Computed values

With r2SCAN+SOC, we obtain for the (110) surface of tetragonal Hf$_2$MoRu (space group #123) (9.1-Å-thick slab) (remark: doubtful: it includes the strain energy of another functional's geometry) a surface energy of 2.48 J/m².
With HSE06 hybrid DFT, we obtain for the (101) surface of Nb4NiAs (space group P4/mcc) (7.8 Å film) a density of states within about 0.2 eV of the Fermi level of 0.644 states/eV per atom.
With DFT (PBEsol), we obtain for the (010) surface of monoclinic AgBi$_2$Se$_3$Cl (space group #11) (8.2-Å-thick slab) an ionization energy of 5.13 eV.
With HSE06 hybrid DFT, we obtain for monoclinic Sn$_2$Ge$_4$Te$_5$S (space group #6) a theoretical band gap of 0.39 eV.
With r2SCAN meta-GGA, we obtain for the (110) surface of orthorhombic Fe$_3$Al$_2$B$_2$ (space group #65) (5.7-Å-thick slab) a magnetic moment of 0.76 μB per atom.
Calculations on a neutral missing Ag atom in orthorhombic AgCrTiS$_4$ (space group #24) (simulation box of 28 atoms) with HSE06 hybrid DFT (remark: doubtful: the moment doesn't fit the electron count, so bands are partly filled on this k-mesh) yield a theoretical widest gap near the Fermi level of 0.663 eV, a theoretical gap between filled and empty levels of 0.000 eV, a net spin moment of the cell of 12 μB and a largest spin moment on one atom of 3.005 μB.
Calculations on cubic SnZn$_3$S$_4$ (space group #215) with PET-OMat-S (machine-learned potential) (remark: doubtful: the cell is unstable against strain in DFT) yield a longitudinal speed of sound in a polycrystal of 4.171 km/s, a transverse speed of sound in a polycrystal of 1.534 km/s and an elastic Debye temperature of 181.1 K.
Calculations on the (100) surface of tetragonal Cs$_2$TiBr$_5$I (space group #107) (7.7-Å-thick slab) with r2SCAN meta-GGA yield a surface energy of 0.10 J/m².
Calculations on Ge substituting for As (site 1 of 4) in CdAl4As4Se (space group R3m) (1 in 16) with DFT (PBEsol) (remark: doubtful: the moment doesn't fit the electron count, so bands are partly filled on this k-mesh) yield a net spin moment of the cell of 0.556 μB and a largest spin moment on one atom of 0.122 μB.
Calculations on N substituting for P in KGaPH (space group P3m1) (1 in 9) with r2SCANh yield a theoretical widest gap near the Fermi level of 2.265 eV and a theoretical gap between filled and empty levels of 2.265 eV.
With HSE06 hybrid DFT, we obtain for the (110) surface of orthorhombic copper germanium selenide (space group #36) (11.7-Å-thick slab) a mean distance to the nearest neighbour of 2.352 Å, a distance between the film's outermost nuclei of 10.29 Å and a shortest distance between two atoms of 2.275 Å.
Calculations on LiCuAg2Cl4 (space group I-42m) with r2SCAN meta-GGA yield a theoretical band gap of 1.31 eV.
With r2SCAN+D3(BJ)-ATM+SOC, we obtain for Sn substituting for Ge in Zr5Ge3 (space group P63/mcm) (1 in 12) a density of states within about 0.4 eV of the Fermi level of 0.507 states/eV per atom.
With BEEF-vdW, we obtain for the (110) surface of tetragonal Zr$_2$CrZn (space group #123) (11.5-Å-thick slab) a density of states within about 0.2 eV of the Fermi level of 1.092 states/eV per atom, a spin polarisation near the Fermi level of -39.40 % and a largest spin moment on one atom of 2.707 μB.
With HSE06 hybrid DFT, we obtain for the (001) surface of orthorhombic strontium orthosilicate (space group #70) (12.9-Å-thick slab) a theoretical smallest direct gap of 5.048 eV.
Calculations on a Ga atom occupying a Cu lattice site in stannite Cu$_2$HgSiTe$_4$ (1/8 substitution) with r2SCAN meta-GGA (remark: doubtful) yield a substitution energy of 1.23 eV.
Calculations on Hf2TiVN4 (space group R-3m) with HSE06 hybrid DFT yield a density of states within about 0.4 eV of the Fermi level of 0.361 states/eV per atom.
Calculations on orthorhombic Au$_2$Al (space group #69) with HSE06 hybrid DFT yield a density of states within about 0.4 eV of the Fermi level of 0.200 states/eV per atom.
With DFT (PBEsol), we obtain for a neutral missing O atom in cubic Sr$_3$LaFe$_4$O$_{12}$ (space group #229) (simulation box of 40 atoms) a density of states within about 0.4 eV of the Fermi level of 0.354 states/eV per atom, a spin polarisation near the Fermi level of -46.05 % and a largest spin moment on one atom of 2.705 μB.
With DFT (PBEsol), we obtain for the (100) surface of tetragonal Zr$_2$Sb (space group #139) (6.1-Å-thick slab) a density of states within about 0.2 eV of the Fermi level of 1.412 states/eV per atom.
With DFT (PBEsol), we obtain for the (100) surface of tetragonal RhCo$_2$ (space group #129) (5.2-Å-thick slab) a work function of 4.66 eV.
With DFT (PBEsol), we obtain for monoclinic ordered Ru$_2$Si$_{2.25}$Ge$_{0.75}$ (space group #5) (remark: doubtful: this method may have relaxed the cell to another structure than the given one) a hole mass (harmonic mean over directions) of 0.267 m_e.
With MACE-MPA-0 (machine-learned potential), we obtain for FeIr2Pd (space group R3m) a bulk modulus of 260 GPa.
Calculations on a neutral missing S atom (site 3 of 3) in rhombohedral Cd$_6$S$_5$Se (space group #146) (24-atom host supercell, chemical potentials taken from the elemental phases) with HSE06 hybrid DFT yield a formation energy of 3.17 eV.
Calculations on an Au atom occupying an Ag lattice site (site 3 of 3) in triclinic Ag$_3$Cu$_3$P$_2$S$_8$ (space group #1) (1/6 substitution) with HSE06 hybrid DFT yield a theoretical widest gap near the Fermi level of 2.295 eV and a theoretical gap between filled and empty levels of 2.295 eV. Experiment gives undoped Ag1.5Cu1.5PS4 (alloy, Pmn21) a band gap of 2.37 eV (diffuse reflectance).
Calculations on FeSi-type PtAl with r2SCAN meta-GGA (remark: doubtful) yield a density of states within about 0.4 eV of the Fermi level of 0.186 states/eV per atom.
With HSE06 hybrid DFT, we obtain for an As atom occupying a Se lattice site in a sheet of GeSSe (x_As = 12.5%) a theoretical widest gap near the Fermi level of 0.935 eV and a theoretical gap between filled and empty levels of 0.000 eV.
With DFT-LDA, we obtain for a neutral Cu interstitial in SrMgCu10 (space group Pmmm) (24-atom cell, from the pure elements) (remark: doubtful: it includes the strain energy of another functional's geometry) a formation energy of -0.04 eV.
Calculations on monoclinic copper antimony disulfide (space group #15) with SOGGA (remark: doubtful: it includes the strain energy of another functional's geometry) yield a formation energy of -0.15 eV per atom. When CuSbS2 (Pnma) is measured, the formation enthalpy is -126.9 kJ/mol, or -0.3288 eV/atom (powder, 298 K, EMF with a Cu+ solid electrolyte).
With HISS, we obtain for the (100) surface of tetragonal YFe$_2$BSi (space group #107) (5.6-Å-thick slab) a magnetic moment of 0.93 μB per atom.
With r2SCAN meta-GGA, we obtain for a neutral Mo antisite on the Ta site (next to 1 Mo, 2 Ta and 5 W) in monoclinic Ta$_2$W$_4$Mo (space group #8) (28-atom host supercell, chemical potentials taken from the elemental phases) a formation energy of 0.05 eV.
With rev-vdW-DF2, we obtain for a neutral missing S atom (site 1 of 5) in monoclinic ordered W$_{0.6}$Mo$_{0.4}$SSe (space group #8) (30-atom host supercell, chemical potentials taken from the elemental phases) a formation energy of 3.45 eV.